{"compound": "SbFeO3", "space_group": "#161", "method": "PBE", "unit-cell parameter a [angstrom]": 5.669, "cell length c [angstrom]": 14.42, "calculated density [g/cc]": 5.599, "average nearest-neighbor distance ⟨dNN⟩ [angstrom]": 1.953}
{"compound": "Zr2InB", "space_group": "#194", "system": "+4.5% [11-20]/[1-100] shear strain", "method": "PBEsol", "near-Fermi-level density of states (DOS, window half-width ≈ 0.2 eV) [states/eV per atom]": 0.734, "strain-induced change in total energy [meV per atom]": 7.512, "τ [GPa]": 2.643}
{"compound": "Rb2Mn3GeAs4", "space_group": "C222", "method": "PBE", "formation energy from the elements [eV atom⁻¹]": -0.29}
{"compound": "CuAlTe2", "space_group": "I-42d", "method": "PBEsol", "cell volume per atom [Å3/atom]": 27.1}
{"compound": "InGa3O6", "space_group": "#8", "system": "-2% equibiaxial strain in (010)", "method": "GFN1-xTB (tight binding)", "strain-induced change in total energy [meV per atom]": 6.967, "mean in-plane stress (negative in compression) [GPa]": -4.825}
{"compound": "AlB2-type vanadium diboride", "system": "-2% equibiaxial strain in (0001)", "method": "BLYP", "remark": "without LO-TO splitting", "highest Γ-point phonon frequency [cm^-1]": 956}
{"compound": "W2SSe3", "space_group": "#164", "method": "r2SCAN", "computed direct band gap [eV]": 1.061}
{"compound": "Li2MnFeO4", "space_group": "I-4m2", "method": "PBE", "unit-cell parameter a [angstrom]": 4.075, "cell length c [angstrom]": 8.627, "calculated density [g/cc]": 4.373, "average nearest-neighbor distance ⟨dNN⟩ [angstrom]": 2.004}
{"compound": "Al8P7As", "space_group": "#160", "system": "-1.5% equibiaxial strain in (0001)", "method": "PET-OMAD-S (machine-learned potential)", "cell volume per atom [Å3/atom]": 20.3}
{"compound": "La4N2Se3", "space_group": "Pnnm", "method": "PBE", "calculated density [g/cc]": 5.763, "average nearest-neighbor distance ⟨dNN⟩ [angstrom]": 2.624, "unit-cell parameter a [angstrom]": 7.196, "b [angstrom]": 15.93, "cell length c [angstrom]": 4.125, "Se-site bond distance averaged over the first neighbor shell [angstrom]": 3.110}
{"compound": "NbOCl3 (niobium oxytrichloride)", "space_group": "#113", "system": "+3.6% [100] uniaxial strain", "method": "r²SCAN+D3(BJ)", "cell volume per atom [Å3/atom]": 23.3, "expt.": "unstrained NbOCl3 (P-421m): volume 23.43 Å³/atom (diffraction)"}
{"compound": "TiMoN2", "space_group": "#156", "method": "PBE", "calculated density [g/cc]": 7.168, "average nearest-neighbor distance ⟨dNN⟩ [angstrom]": 2.146, "unit-cell parameter a [angstrom]": 2.875, "cell length c [angstrom]": 11.12, "average Ti-site bond length (6 nearest neighbors) [angstrom]": 2.154}
{"compound": "VN (vanadium nitride)", "space_group": "#129", "method": "WC", "remark": "doubtful: it includes the strain energy of another functional's geometry", "formation energy from the elements [eV atom⁻¹]": -1.12, "expt.": "VN (Fm-3m): formation enthalpy -52 kcal/mol (298 K)"}
{"compound": "GaSi2VO8", "space_group": "#119", "method": "SevenNet-l3i5 (machine-learned potential)", "modulus of rigidity (Hill average) [GPa]": 72.67, "Young's modulus E in the Hill approximation [GPa]": 196.2, "elastic stiffness constant C11 [GPa]": 370.4, "elastic stiffness constant C12 [GPa]": 139.8, "elastic stiffness constant C13 [GPa]": 148.2, "elastic stiffness constant C33 [GPa]": 351.5}
{"compound": "BaSi", "space_group": "Cmcm", "method": "PET-OMat-S (machine-learned potential)", "cell volume per atom [Å3/atom]": 32.0, "expt.": "volume 30.97 Å³/atom (diffraction)"}
{"compound": "Zr2SeTe3", "space_group": "P3m1", "system": "+2.4% uniaxial strain along [1-100], other dimensions held", "method": "rVV10", "average nearest-neighbor distance ⟨dNN⟩ [angstrom]": 2.891, "shortest Zr–neighbor distance in the first coordination shell [angstrom]": 2.748, "distance from Zr to its farthest first-shell neighbor [angstrom]": 3.019}